Computed values

We ran PBEsol on La2NiZnSb4 [P-4m2] (at 2 GPa) and found that its lattice parameter along the a axis is 4.287 angstrom, its c-axis length is 10.20 angstrom, its volumetric mass density is 7.877 g/cc, its mean nearest-neighbour (NN) spacing is 2.878 angstrom, its shortest bond length from Sb to its first coordination sphere is 2.643 angstrom and its longest Sb–neighbour distance in the first coordination sphere is 3.328 angstrom.
When orthorhombic Al6ZnPd [Pmmm] (-2% strain applied along the [100] axis) is calculated with PBEsol, the lattice parameter along the a axis is 2.803 angstrom, the unit-cell edge length b is 5.640 angstrom, the c-axis length is 7.760 angstrom, the volumetric mass density is 4.516 g/cc, the mean nearest-neighbour (NN) spacing is 2.710 angstrom and the shortest bond length from Pd to its first coordination sphere is 2.676 angstrom.
When tetragonal AlCoRuTa [P4mm] is calculated with PBE, the lattice parameter along the a axis is 3.104 angstrom, the c-axis length is 5.841 angstrom, the volumetric mass density is 10.86 g/cc and the mean nearest-neighbour (NN) spacing is 2.615 angstrom.
When GeSi13 [R3m] (-3% uniaxial strain along [1-100]) is calculated with PBE, the lattice parameter along the a axis is 3.801 angstrom, the c-axis length is 66.79 angstrom, the volumetric mass density is 2.561 g/cc, the mean nearest-neighbour (NN) spacing is 2.343 angstrom, the shortest bond length from Ge to its first coordination sphere is 2.362 angstrom and the longest Ge–neighbour distance in the first coordination sphere is 2.420 angstrom.
We ran PBEsol on LiPbN [P42/mmc] and found that its lattice parameter along the a axis is 3.824 angstrom, its c-axis length is 6.803 angstrom, its volumetric mass density is 7.615 g/cc and its mean nearest-neighbour (NN) spacing is 2.128 angstrom.
When cubic Fe2Hf [Fd-3m] (NM calculation) is calculated with PBEsol, the lattice parameter along the a axis is 6.781 angstrom, the volumetric mass density is 12.36 g/cc and the mean nearest-neighbour (NN) spacing is 2.535 angstrom. As measured, Fe2Hf (Fd-3m) has a = 7.02 Å.
When Ga3As2Sb [I-4m2] is calculated with PBEsol, the lattice parameter along the a axis is 4.120 angstrom, the c-axis length is 17.40 angstrom, the volumetric mass density is 5.406 g/cc and the mean nearest-neighbour (NN) spacing is 2.500 angstrom.
We ran PBE on hexagonal close-packed rhenium (biaxially strained by +2% in the (11-20) plane) and found that its lattice parameter along the a axis is 2.806 angstrom, its c-axis length is 4.571 angstrom, its volumetric mass density is 20.19 g/cc, its mean nearest-neighbour (NN) spacing is 2.733 angstrom, its shortest bond length from Re to its first coordination sphere is 2.733 angstrom and its longest Re–neighbour distance in the first coordination sphere is 2.806 angstrom. Measurements on unstrained Re (hexagonal, P63/mmc) find a = 2.761, c = 4.458 Å and a density of 21.04 g/cm³ (293 K).
When cubic SnNi4Zr [F-43m] is calculated with PBEsol, the lattice parameter along the a axis is 6.835 angstrom, the volumetric mass density is 9.251 g/cc and the mean nearest-neighbour (NN) spacing is 2.552 angstrom.
When EuPtAlGa2 [Imm2] is calculated with PBEsol, the lattice parameter along the a axis is 4.186 angstrom, the unit-cell edge length b is 4.250 angstrom, the c-axis length is 10.79 angstrom, the volumetric mass density is 8.888 g/cc and the mean nearest-neighbour (NN) spacing is 2.614 angstrom.
When cubic titanium carbide is calculated with PBE, the lattice parameter along the a axis is 4.336 angstrom, the volumetric mass density is 4.880 g/cc and the mean nearest-neighbour (NN) spacing is 2.168 angstrom. When it is measured, a = 4.328 Å (face-centred cubic) and the density is 4.9 g/cm³ (cubic).
We ran PBEsol on Pb2SrIrO6 [Fm-3m] and found that its lattice parameter along the a axis is 8.429 angstrom, its volumetric mass density is 8.763 g/cc and its mean nearest-neighbour (NN) spacing is 2.157 angstrom.